Calculated properties

| compound | space group | functional | remark | result | experiment |
|---|---|---|---|---|---|
| TiSi2TaC4 | P3m1 | PET-OMat-S (machine-learned potential) | - | G_H 74.08 GPa; Hill-averaged Young's modulus 195.9 GPa; C11 324.4 GPa; C12 105.0 GPa; C13 110.0 GPa; C33 360.2 GPa | - |
| ZrSnGeSiO8 | I-4 | MACE-MPA-0 (machine-learned potential) | - | G_H 53.44 GPa; Hill-averaged Young's modulus 146.6 GPa; C11 323.3 GPa; C12 215.0 GPa; C13 123.5 GPa; C33 222.1 GPa | - |
| In2Ga6P6AsSb | Cm | MACE-MPA-0 (machine-learned potential) | - | G_H 34.57 GPa; Hill-averaged Young's modulus 88.74 GPa; highest Γ-point phonon frequency of the simulation cell 351.4 1/cm; energy of mixing ΔE_mix (reference states: In8P6AsSb and Ga8P6AsSb, both in space group Cm) 19.74 meV per atom | - |
| SnGeSSe3 | Cm | PET-OMAD-S+D3(BJ) (machine-learned potential) | - | G_H 20.90 GPa; Hill-averaged Young's modulus 54.57 GPa; polycrystalline Poisson's ratio ν (Hill average) 0.306 | - |
| MgZnSe2 | R-3m | MACE-MPA-0 (machine-learned potential) | - | G_H 31.27 GPa; Hill-averaged Young's modulus 81.19 GPa; C11 113.2 GPa; C12 48.11 GPa; C13 40.30 GPa; C33 119.3 GPa | - |
| Sn3SiGe4 | P-43m | PET-OMat-S (machine-learned potential) | - | G_H 30.34 GPa; Hill-averaged Young's modulus 75.82 GPa; energy of mixing ΔE_mix (reference states: SiGe and SnGe, both in space group F-43m) 31.17 meV per atom; polycrystalline Poisson's ratio ν (Hill average) 0.249; empirical-model Hv 4.582 GPa; v_L (polycrystal) 4.248 km/s | - |
| CoCu | C2/m | PET-OMat-S (machine-learned potential) | - | G_H 62.63 GPa; Hill-averaged Young's modulus 167.3 GPa; polycrystalline Poisson's ratio ν (Hill average) 0.336; v_L (polycrystal) 5.315 km/s; polycrystalline shear wave velocity 2.644 km/s; Debye temperature from elastic constants 393.1 K | - |
| Pt4Ni4Ge3Si5 | Pm | MACE-MPA-0 (machine-learned potential) | - | G_H 61.38 GPa; Hill-averaged Young's modulus 162.3 GPa; polycrystalline Poisson's ratio ν (Hill average) 0.322 | - |
| Ge3C | P3m1 | PET-OMAD-S (machine-learned potential) | - | G_H 48.32 GPa; Hill-averaged Young's modulus 124.3 GPa; C11 155.2 GPa; C12 54.27 GPa; C13 63.92 GPa; C33 208.0 GPa | - |
| Zn3CdS4 | P-43m | DFT-PBEsol | - | G_H 28.40 GPa; Hill-averaged Young's modulus 75.62 GPa; energy of mixing ΔE_mix (reference states: CdS and ZnS, both in space group F-43m) 15.15 meV per atom; polycrystalline Poisson's ratio ν (Hill average) 0.331; v_L (polycrystal) 5.040 km/s; polycrystalline shear wave velocity 2.531 km/s | - |
| KBiO3 (potassium bismuthate) | R-3 | MACE-MPA-0 (machine-learned potential) | - | G_H 20.76 GPa; Hill-averaged Young's modulus 54.04 GPa; C11 95.31 GPa; C12 47.22 GPa; C13 16.74 GPa; C33 70.59 GPa | - |
| InAlSeTe | Pm | PET-OMat-S+D3(BJ) (machine-learned potential) | - | G_H 14.89 GPa; Hill-averaged Young's modulus 37.76 GPa; highest Γ-point phonon frequency of the simulation cell 341.4 1/cm; polycrystalline Poisson's ratio ν (Hill average) 0.268 | - |
| W3MoSe4TeS3 | Pm | PET-OMat-S+D3(BJ) (machine-learned potential) | - | G_H 37.56 GPa; Hill-averaged Young's modulus 92.41 GPa; highest Γ-point phonon frequency of the simulation cell 406.3 1/cm; energy of mixing ΔE_mix (reference states: W3MoSe4Te4 and W3MoSe4S4, both in space group Pm) 4.168 meV per atom; polycrystalline Poisson's ratio ν (Hill average) 0.230 | - |
| SnSiO4 | P2_1 | rigid-ion Morse (force field) | doubtful: it relaxed to a cell whose proportions differ from the given one's by over 8% | G_H 30.22 GPa; Hill-averaged Young's modulus 62.91 GPa; polycrystalline Poisson's ratio ν (Hill average) 0.041; v_L (polycrystal) 3.962 km/s; polycrystalline shear wave velocity 2.741 km/s; Debye temperature from elastic constants 364.0 K | - |
| MgFeF4 | Cmmm | DFT-PBEsol | - | G_H 34.10 GPa; Hill-averaged Young's modulus 92.14 GPa; largest atomic spin magnetic moment 3.406 Bohr magnetons | - |
| cubic sodium selenoantimonate | - | DFT-PBE | - | G_H 4.71 GPa; Hill-averaged Young's modulus 13.05 GPa; C11 30.52 GPa; C12 13.05 GPa; highest Γ-point phonon frequency of the simulation cell 240.4 1/cm; polycrystalline Poisson's ratio ν (Hill average) 0.385 | - |
| CdZn5S5O | P3m1 | DFT (LDA) | - | G_H 21.27 GPa; Hill-averaged Young's modulus 58.96 GPa; C11 106.9 GPa; C12 80.93 GPa; C13 59.80 GPa; C33 165.0 GPa | - |
| Sc3Al2N5 | C2/m | PET-MAD-S 1.6 (machine-learned potential) | - | G_H 169.4 GPa; Hill-averaged Young's modulus 401.3 GPa; highest Γ-point phonon frequency of the simulation cell 709.3 1/cm; polycrystalline Poisson's ratio ν (Hill average) 0.184; v_L (polycrystal) 10.15 km/s; polycrystalline shear wave velocity 6.315 km/s | - |
| 1T-hafnium disulfide | - | PBE+D3(BJ) | - | G_H 28.34 GPa; Hill-averaged Young's modulus 68.51 GPa; C11 144.1 GPa; C12 26.02 GPa; C13 8.04 GPa; C33 43.24 GPa | - |
| BaAl2P2 | P6_3/mmc | DFT-PBE | - | G_H 39.88 GPa; Hill-averaged Young's modulus 97.74 GPa; C11 110.7 GPa; C12 32.64 GPa; C13 31.28 GPa; C33 122.5 GPa | - |
| Sc4MgZnO8 | F-43m | rigid-ion Morse (force field) | - | G_H 72.80 GPa; Hill-averaged Young's modulus 190.1 GPa; highest Γ-point phonon frequency of the simulation cell 740.3 1/cm; polycrystalline Poisson's ratio ν (Hill average) 0.305; v_L (polycrystal) 8.109 km/s; polycrystalline shear wave velocity 4.291 km/s | - |
| AlInN2 | P-4m2 | DFT-PBEsol | - | G_H 78.72 GPa; Hill-averaged Young's modulus 204.0 GPa; energy of mixing ΔE_mix (reference states: InN and AlN, both in space group F-43m) 53.01 meV per atom; polycrystalline Poisson's ratio ν (Hill average) 0.296; v_L (polycrystal) 7.010 km/s; polycrystalline shear wave velocity 3.776 km/s | - |
| Ga3AlSb4 | Cm | SevenNet-l3i5+D3(BJ) (machine-learned potential) | - | G_H 16.49 GPa; Hill-averaged Young's modulus 43.98 GPa; polycrystalline Poisson's ratio ν (Hill average) 0.333; empirical-model Hv 2.491 GPa; v_L (polycrystal) 3.511 km/s; polycrystalline shear wave velocity 1.756 km/s | - |
| Pt3Si2 | Cmcm | MACE-MPA-0 (machine-learned potential) | - | G_H 63.10 GPa; Hill-averaged Young's modulus 171.9 GPa; highest Γ-point phonon frequency of the simulation cell 358.9 1/cm; polycrystalline Poisson's ratio ν (Hill average) 0.362; v_L (polycrystal) 4.575 km/s; polycrystalline shear wave velocity 2.126 km/s | - |
| Zn6SeTe5 | P3m1 | MACE-MPA-0+D3(BJ) (machine-learned potential) | - | G_H 19.38 GPa; Hill-averaged Young's modulus 51.63 GPa; C11 78.67 GPa; C12 42.89 GPa; C13 30.13 GPa; C33 98.40 GPa | - |
| ZrSiN2O | Cm | MACE-MPA-0 (machine-learned potential) | - | G_H 50.84 GPa; Hill-averaged Young's modulus 127.6 GPa; highest Γ-point phonon frequency of the simulation cell 814.3 1/cm; polycrystalline Poisson's ratio ν (Hill average) 0.255; v_L (polycrystal) 6.493 km/s; polycrystalline shear wave velocity 3.723 km/s | - |
| FeCoNi | I4mm | MEAM (force field) | - | G_H 70.22 GPa; Hill-averaged Young's modulus 187.9 GPa; C11 345.7 GPa; C12 85.09 GPa; C13 148.3 GPa; C33 285.0 GPa | FeCoNi (alloy, Fm-3m): shear modulus 65 GPa (isotropic average from single-crystal sound velocities); FeCoNi (fcc, Fm-3m): Young's modulus 162.3 GPa (tensile test) |
| MgScPtSi | P63mc | MACE-MPA-0 (machine-learned potential) | - | G_H 52.59 GPa; Hill-averaged Young's modulus 138.1 GPa; C11 214.5 GPa; C12 128.0 GPa; C13 61.96 GPa; C33 192.9 GPa | - |
| AlIn5WO12 | P1 | MACE-MPA-0 (machine-learned potential) | - | G_H 60.38 GPa; Hill-averaged Young's modulus 160.5 GPa; highest Γ-point phonon frequency of the simulation cell 813.9 1/cm; energy of mixing ΔE_mix (reference states: In6WO12 and Al6WO12, both in space group R-3) 20.99 meV per atom; polycrystalline Poisson's ratio ν (Hill average) 0.329; v_L (polycrystal) 5.848 km/s | - |
| AlIn3C2O2 | P3m1 | SevenNet-0 (machine-learned potential) | - | G_H 17.34 GPa; Hill-averaged Young's modulus 49.59 GPa; C11 151.3 GPa; C12 137.9 GPa; C13 82.61 GPa; C33 162.9 GPa | - |
| SnSi3 | Fmm2 | GFN1-xTB (tight binding) | - | G_H 24.76 GPa; Hill-averaged Young's modulus 67.00 GPa; polycrystalline Poisson's ratio ν (Hill average) 0.353; empirical-model Hv 3.738 GPa; v_L (polycrystal) 5.741 km/s; polycrystalline shear wave velocity 2.734 km/s | - |
| Sn2Ge2S5Se3 | Cm | SevenNet-l3i5 (machine-learned potential) | - | G_H 19.11 GPa; Hill-averaged Young's modulus 48.67 GPa; highest Γ-point phonon frequency of the simulation cell 301.2 1/cm; energy of mixing ΔE_mix (reference states: Sn4S5Se3 and Ge4S5Se3, both in space group Cm) 8.351 meV per atom | - |